Computed values

compound, space group, case, theory, remark, result, observed
cubic Eu3S4, #220, -, BLYP, -, a 8.779 Å, a = 8.532 Å (Th3P4 type)
delafossite GaAgO2, #166, -, rVV10, -, average volume per atom 13 Å³ per atom, "GaAgO2 (Pna21): volume = 13.59 Å³/atom (293 K, diffraction)"
orthorhombic SmCsGeSe4, #19, using the r2SCAN-rVV10 relaxed structure, G0W0@PBE, 4f levels left out, calculated minimum vertical gap between the valence and conduction bands 3.04 eV, band gap = 2.2 eV
chalcostibite CuSbS2, -, -, LDA, -, static εr 29, "static permittivity = 100 (295 K, at 10 GHz, along chain axis)"
rhombohedral FeBiO3, -, -, PBEsol, in its own antiferromagnetic order, net magnetization 0.0 Bohr magnetons per atom, "FeBiO3 (perovskite): saturation moment per atom = 0.01 μB (in a saturating field, 5 K, weak ferromagnetism of canted antiferromagnet, epitaxial film, SQUID magnetometry)"
BIBO (BiB3O6), -, structure relaxed at the r²SCAN level, AFQMC, "in a supercell of 10 atoms, carried to the infinite crystal by the RPA", average volume per atom 11 Å³ per atom, volume = 11.13 Å³/atom (diffraction)
D023 Al3Zr, -, -, "BEEF-vdW, with its ensemble's spread", -, heat of formation -0.5 eV/atom, formation enthalpy = -196 kJ/mol (Knudsen effusion)
orthorhombic InBr, #63, -, r2SCANh, -, calculated VBM–CBM gap 1.8 eV, "band gap = 2.13 eV (single crystal, 2 K, wavelength-modulated absorption)"
MgB4, Pnma, -, r2SCAN, -, average volume per atom 9 Å³ per atom, volume = 9.04 Å³/atom (diffraction)
YbFe2O4, R-3m, -, revPBE+D3, D3 may have made this false, net magnetization 0.1 Bohr magnetons per atom, -
monoclinic Pb3BiP3O12, #9, structure relaxed at the r²SCAN level, mTASK, -, calculated minimum vertical gap between the valence and conduction bands 5.73 eV, -
inyoite (CaB3O3(OH)5·4H2O), -, -, B3LYP, -, calculated minimum vertical gap between the valence and conduction bands 6.92 eV, -
K2Si4O9 wadeite, -, -, SCAN, -, heat of formation -2.9 eV/atom, K2Si4O9 (β): formation enthalpy = -4330.4 kJ/mol (298 K)
rutile-type FeF2, -, -, vdW-DF-cx, -, average volume per atom 12 Å³ per atom, volume = 12.16 Å³/atom (diffraction)
LiZnN, F-43m, -, B3LYP, -, average volume per atom 10 Å³ per atom, volume = 9.67 Å³/atom (diffraction)
cubic perovskite TiSrO3, -, -, SCAN, the highest polar mode's, TO phonon frequency at Γ 547 cm-1, -